Sr2TlAsI2 in P-6m2, hexagonal ((0001) plane strained biaxially by +2.25%) was studied in DFT-PBE, where its strain energy equals 5.404 meV atom⁻¹ and its avg. in-plane stress (+ = tension) equals 1.005 GPa. Within DFT-PBEsol, Li4Cl3Br in P4/mmm is found to have a mass density of 2.489 g/cc, a mean nearest-neighbour distance of 2.844 Å, a unit cell dimension a of 3.295 Å, a cell parameter along the c axis of 13.16 Å and a d_avg (Li site to first-shell neighbours) of 2.977 Å. ordered Sc0.5Al0.5N in P3m1, trigonal (P = 12 GPa) was studied in DFT-PBE, where its lowest zone-centre optic mode frequency (negative when imaginary) equals 212.5 cm⁻¹ and its mean clamped-ion dielectric constant equals 5.857. Within DFT-PBEsol, ordered Sn0.25Si0.75 in R3m, rhombohedral ((0001) plane strained biaxially by -1.5%) is found to have a strain energy of 5.063 meV atom⁻¹ and an avg. in-plane stress (+ = tension) of -2.375 GPa. Within MACE-MPA-0 (machine-learned potential), CdHg3SeTe3 in P4/mmm, tetragonal is found to have an enthalpy of formation of -0.11 eV/atom. Mg3Zn4S2Se5 in R3m, rhombohedral was studied in DFT-PBE, where its enthalpy of formation equals -0.96 eV/atom. Within MACE-MPA-0 (machine-learned potential), In2AlN3 in P-3m1, trigonal (P = 2 GPa) is found to have a volume per atom of 11.3 Å^3/atom. anatase titanium(IV) oxide ((001) plane strained biaxially by +2%) was studied in r2SCAN+D3(BJ) (remark: without LO-TO splitting), where its highest phonon wavenumber at q = 0 (without LO–TO splitting) equals 591 cm⁻¹. As measured, unstrained TiO2 (anatase, I41/amd) has a highest zone-centre phonon of 639 cm⁻¹ (powder, Raman). ordered Ta1.5Nb0.5O5 in Pmm2, orthorhombic was studied in PET-OMat-S (machine-learned potential), where its volume per atom equals 12.9 Å^3/atom. CdZn3Se2Te2 in P-4m2 was studied in DFT-PBE, where its CBM effective mass equals 0.07 m0. Within GW (G0W0 from PBE), trigonal trimagnesium diarsenide ((10-10) plane strained biaxially by -1%) is found to have a calculated lowest direct bandgap of 1.645 eV. As measured, unstrained Mg3As2 (cubic, Ia-3) has a band gap of 2.6 eV. Within PET-OMat-S (machine-learned potential), SrAg2Ga in R-3m, rhombohedral is found to have a lowest zone-centre optic mode frequency (negative when imaginary) of 24.38 cm⁻¹.